formula  symmetry  case  method  remark  result  lab value
zinc-blende GaSb  -  -  DFT-LDA  doubtful: the gap is so narrow that the bands may be crossed or inverted  calculated Eg 0.10 eV  band gap 0.8 eV (80 K, optical absorption edge)
WCr₂Si₆  C222, orthorhombic  +1% biaxial strain in the (001) plane  DFT (PBEsol)  -  cell parameter a 4.518 angstrom; cell parameter along the b axis 7.776 angstrom; cell parameter along the c axis 6.372 angstrom; mass density 6.771 g/cm3; ⟨dNN⟩ 2.461 angstrom; minimum distance from W to its nearest neighbors 2.543 angstrom  -
RuSi  Fm-3m, cubic  -  MACE-MPA-0 (machine-learned potential)  -  volume per atom 14.6 Å3/atom  -
rutile MnO₂  -  +1% uniaxial strain along [001]  revPBE  -  magnetic moment per atom 0.00 μB/atom  -
HfNBr  -  two-dimensional crystal, +1% biaxial strain in its plane  DFT (PBEsol)  -  EA 4.23 eV  -
ordered GeSe₀.₅Te₀.₅  P3m1, trigonal  +1.5% uniaxial strain along [11-20]  DFT (PBEsol)  -  mean transverse normal strain -0.461 %  -
ordered Ga₀.₅Al₀.₅N  P3m1, trigonal  -2% biaxial strain in the (0001) plane  PET-OMAD-S+D3(BJ) (machine-learned potential)  -  volume per atom 10.4 Å3/atom  -
AgGaS₂  P-4m2, tetragonal  -  DFT-LDA  -  volume per atom 20.4 Å3/atom  AgGaS2 (I-42d): volume 21.30 Å³/atom (diffraction)